DFT results

When ZrPdSn (F-43m) is measured, the volume is 21.05 Å³/atom (diffraction). r2SCAN gives ZrPdSn in Pnma a V/N of 19.8 Å^3/atom.
r2SCAN gives AgMg2GaTe4 in No. 121 a compression modulus of 41 GPa.
Experiment gives CaO (Fm-3m) a shear modulus of 80.59 GPa (300 K) and a Young's modulus of 181 GPa (polycrystal, 273 K). r²SCAN+U predicts that rock salt quicklime has a G of 82 GPa and a Young's modulus of 200 GPa.
r²SCAN+rVV10 gives Y3AlN(210) in No. 221 a specific surface energy of 1.69 J/m^2.
r²SCAN+rVV10 gives the (110) surface of Cr2Rh3 in Cmcm a specific surface energy of 2.88 J/m^2.
evGW0 gives MgIn2N2 in R-3m a theoretical band gap of 1.04 eV.
HSE06 with spin-orbit coupling where it matters, at 300 K predicts that Th(NO3)2(OH)2·2H2O in No. 15 has a HSE06 electron DOS mass of 4.13 m₀.
PBEsol gives L12 NbZn3 a compression modulus of 140 GPa.
Experimentally, GdCuAl (P-62m) has a saturation moment per atom of 2.33 μB (Fe2P type, printed per rare-earth atom). r2SCAN predicts that GdCuAl in No. 189 has a highest magnetic moment on any atom of 7.19 μB, a saturation magnetization of 1.55 T, a magnitude of the spin polarisation P at the Fermi energy of 4 % and a lowest energy among non-FM spin configurations, referenced to FM of 13 meV per magnetic atom.
r2SCAN predicts that Sc2Ta3Ge4 in No. 14 has a G of 68 GPa and a Young's modulus of 175 GPa.
RPBE predicts that the (010) surface of MnFe2B4 in Immm (slab: large) has a H adsorption energy (RPBE) of -0.75 eV.
HSE06 with independent particles predicts that CdIn4As4Se in R3m (wavelength: 1550) has an electronic dielectric constant ε_∞ (HSE06, IPA) of 9.18.
r2SCAN gives TiVCu2(110) in No. 129 a specific surface energy of 1.99 J/m^2.
r2SCAN predicts that Ti16BN15 in No. 229 (non-spin-polarized) has a theoretical band gap of 0.00 eV.
the study of doping limits (r²SCAN+rVV10, against HSE06's band edges) gives HgCd3Te4 in No. 215 an n-type doping limit below the CBM of -0.17 eV, a Fermi-level limit for hole doping, measured upward from the top of the valence band of -0.16 eV and a lesser of the p-type doping limit above E_V and the n-type doping limit below E_C of -0.17 eV.
HSE06 gives Sr3Zn2Sb4 in No. 12 a theoretical band gap of 0.00 eV.
the study of a defect (r²SCAN, against HSE06's band edges) gives interstitial I (I_i) in CuHg2AlSe4 in No. 82 a ΔE_f of the defect at midgap under optimal growth conditions for its formation of 2.76 eV and a ΔE_f of the interstitial (E_F at mid-gap, μ of the pure element) of 1.70 eV.
When AgAlP2Se6 (monoclinic) is measured, the band gap is 2.42 eV. HSE06 predicts that AgAlP2Se6 in No. 5 has a theoretical band gap of 2.02 eV.
r²SCAN+rVV10 gives ZrRhP in No. 62 a magnetization M of 0.00 Bohr magnetons per atom.
r²SCAN+rVV10 gives SrGa2Te2Se2 in No. 66 (remark: no self-trapped carrier was found) a STH binding energy of 0.00 eV.
r2SCAN predicts that the (110) surface of Sn3Se4 in Pbam has a specific surface energy of 0.08 J/m^2.
r2SCAN gives LiMg3Rh2(0001) in No. 164 a specific surface energy of 1.07 J/m^2.
r²SCAN+U predicts that Lu24Cu7MnO48 in No. 2 has a calculated density of 9.28 g/cc and a formation energy ΔE_cp relative to the most competing phases of 44 meV per atom.
the study of a defect (r²SCAN, against HSE06's band edges) predicts that a Fe substitutional on Ge (FeGe) in CdZnGe2P4 in No. 82 has a ΔE_f of the defect at midgap under optimal growth conditions for its formation of 1.58 eV and a ΔH_f of the defect at E_F = E_VBM + E_g/2 on its energetically preferred site, in its most favorable growth limit of 1.45 eV.